- cubic YCo [No. 221], double counting: fixed, bands: r2scan, kelvin: 600, wavelength: 5000: r2SCAN+DMFT at 600 K with a fixed double counting band gap in the paramagnetic state (DMFT optics) 0.0 eV, 5000 nm optical reflectivity within DMFT 88 %, α_sol (flat surface, DMFT) 42.4 %
- double perovskite Ca2FeMoO6: r2SCAN meta-GGA largest local moment 3.72 μB, saturation magnetisation μ_0M_s 0.41 T, modulus of the electron spin polarization P(EF) 100 %, energy of the lowest non-ferromagnetic order relative to the ferromagnetic state 37 meV per magnetic atom; vs experiment: ordered moment = 4 μB (for Fe, neutron diffraction), saturation moment per atom = 0.37 μB (monoclinic double perovskite, ceramic, SQUID magnetometry)
- hemusite (Cu6SnMoS8): r2SCAN meta-GGA volume per atom 19.6 Å³ per atom
- tetragonal NaMgSb [No. 129]: rev-vdW-DF2 formation energy -0.54 eV/atom
- PuBr3-type DyCl3: HSE06 hybrid DFT (remark: 4f levels left out) calculated minimum direct band gap 4.97 eV
- tetragonal NiRhTeO6 [No. 102]: PBEsol+U (remark: without LO-TO splitting) highest-frequency Γ mode without LO–TO splitting 729 cm-1
- tetragonal Tm2MgGe2 [No. 127]: r2SCAN meta-GGA volume per atom 21.3 Å³ per atom
- Li6Fe2O7 [P-1]: r2SCAN+U magnetization M 0.00 μB/atom
- triclinic Mn2FeWO6 [No. 1]: r2SCAN+U formation energy -2.01 eV/atom
- tetragonal Ag2BeGeS4 [No. 82]: r2SCAN+rVV10 density 4.53 g/cm^3, E_hull (compound itself excluded from the hull) -2 meV/atom, crystal binding energy relative to isolated atoms 3.86 eV/atom
- BiMgO3 [R3]: derived from AMSET without the carriers' screening of phonons (r2SCAN's bands fitted to HSE06's, with spin-orbit coupling), and from the phonons' Boltzmann equation (r2SCAN) peak n-type ZT at 900 K with the lattice thermal conductivity scaled from 300 K 0.12
- orthorhombic Al4CO4 [No. 36]: Boltzmann equation in r2SCAN fractional contribution of intermode tunnelling to κph at T = 300 K from the phonon Boltzmann equation in r2SCAN 0.55 %, lattice thermal conductivity anisotropy ratio κ_max/κ_min at 300 K (BTE, r2SCAN) 1.61, r2SCAN BTE phonon thermal conductivity κph in the direction of poorest heat conduction at 300 K 37.10 W/mK, mean fractional phonon linewidth at T = 300 K from r²SCAN Boltzmann transport calculations 0.39 %, mean phonon thermal conductivity at 300 K calculated with the r2SCAN functional 47.73 W/mK
- BeSiP2 [I-42d]: r2SCAN meta-GGA κ_lat along the a axis at 300 K from the phonon Boltzmann equation in r2SCAN 124.00 W/mK, r2SCAN lattice thermal conductivity κL in the b direction at 300 K from the phonon Boltzmann equation 124.00 W/mK, κL,c(300 K) from DFT (r2SCAN) + phonon BTE 131.02 W/mK, thermal-conductivity-weighted median phonon mean free path at 300 K from r2SCAN BTE calculations 639.0 nm, average LTC at 300 K excluding isotope scattering, from r2SCAN Boltzmann transport calculations 128.64 W/mK, proportion of the scattering of heat-conducting phonons due to four-phonon processes at 300 K with the r²SCAN meta-GGA 5.14 %
- BaIn2Sb4 [Pnma]: strained cells' levels (r2SCAN, without spin-orbit coupling) deformation potential E_def of the valence band 1.3 eV
- LaIr2B2 [Fddd]: r2SCAN meta-GGA volume per atom 15.3 Å³ per atom
- monoclinic Ge2AsTe6 [No. 15]: r2SCAN+rVV10 modulus of elasticity in shear 14 GPa, modulus of elasticity in tension 37 GPa